HSEsol predicts that CaCd2P2 (space group P-3m1) has a volume of 21.8 Å³/atom. When CaCd2P2 (P-3m1) is measured, the volume is 22.28 Å³/atom (diffraction).
r2SCAN+U gives Cs5Rb2Ni2F11 (space group I4mm) a volume of 20.1 Å³/atom.
DFT (r2SCAN) predicts that YNiGa3Ge (space group I4mm) has a volume of 17.3 Å³/atom.
DFT (r2SCAN) gives Rb2SnO2 (space group P212121) a volume of 24.4 Å³/atom. In experiments on Rb2SnO2 (P212121), the volume is 24.10 Å³/atom (diffraction).
DFT (r2SCAN) predicts that Rh2TaIn (space group Fm-3m) has a volume of 16.1 Å³/atom.
r2SCAN+U gives CoO (space group C2/m) a volume of 9.7 Å³/atom. In experiments on CoO (Fm-3m), the volume is 9.65 Å³/atom (diffraction).
r2SCAN+rVV10 predicts that EuBi2O4Cl (space group P4/mmm) has a volume of 16.8 Å³/atom. Measurements on it find a volume of 16.82 Å³/atom (diffraction).
DFT (r2SCAN) gives Mn3Co4Ge (space group Im-3m) a volume of 11.5 Å³/atom.